{"compound": "NaCl-type cadmium telluride", "lab value": "CdTe (F-43m): density = 6 g/cm³ (300 K)", "method": "r2SCAN", "density [g/cm³]": 7.061, "mean distance to the nearest neighbour [Å]": 3.045, "lattice constant a [Å]": 6.089, "mean distance from the Cd site to its 6 nearest neighbours [Å]": 3.045}
{"compound": "orthorhombic strontium hafnate", "space_group": "Cmcm", "system": "-1% strain applied along the [100] axis", "method": "MACE-MPA-0 (machine-learned potential)", "energy relative to the unstrained cell [meV/atom]": 1.138, "uniaxial stress, positive in tension [GPa]": -2.646}
{"compound": "monoclinic MnCrCdO4", "space_group": "C2/c", "system": "shear strain of +5.4% between the [100] and [010] directions", "method": "PET-OMat-S (machine-learned potential)", "energy relative to the unstrained cell [meV/atom]": 8.686, "shear stress [GPa]": 4.245}
{"compound": "Hg2ZnS3", "space_group": "I-4m2", "method": "PBEsol", "formation energy [eV/atom]": -0.4}
{"compound": "tetragonal RhTa2", "space_group": "I4/mcm", "method": "PET-OMAD-S (machine-learned potential)", "remark": "without LO-TO splitting", "highest zone-center phonon [cm-1]": 308}
{"compound": "cubic potassium antimonide", "lab value": "volume = 38.29 Å³/atom (diffraction)", "method": "MACE-MPA-0 (machine-learned potential)", "volume [Å³/atom]": 37}
{"compound": "orthorhombic Ni6PtCo", "space_group": "Pmm2", "method": "r2SCAN", "remark": "doubtful: it includes the strain energy of another functional's geometry", "formation energy [eV/atom]": 0.0}
{"compound": "cubic barium bismuthate", "space_group": "Fm-3m", "lab value": "volume = 16.90 Å³/atom (diffraction)", "method": "vdW-DF2", "remark": "doubtful", "volume [Å³/atom]": 19}
{"compound": "Pb2ZrSnO6", "space_group": "R3m", "method": "mBJ", "hole mass (harmonic mean over directions) [m_e]": 0.934}
{"compound": "Cd2HgS2Se", "space_group": "P3m1", "system": "+0.8% biaxial strain in the (0001) plane", "method": "Stillinger-Weber (force field)", "energy relative to the unstrained cell [meV/atom]": 1.202, "mean in-plane stress, positive in tension [GPa]": 0.924}
{"compound": "rhombohedral Mg2AsI", "space_group": "R3m", "system": "+3% biaxial strain parallel to (0001)", "method": "PBEsol", "calculated smallest direct gap [eV]": 0.615}
{"compound": "NiRhCo2", "space_group": "P3m1", "system": "on the lattice of RuRhCo2", "method": "PBE", "magnetic moment [μB/atom]": 1.2}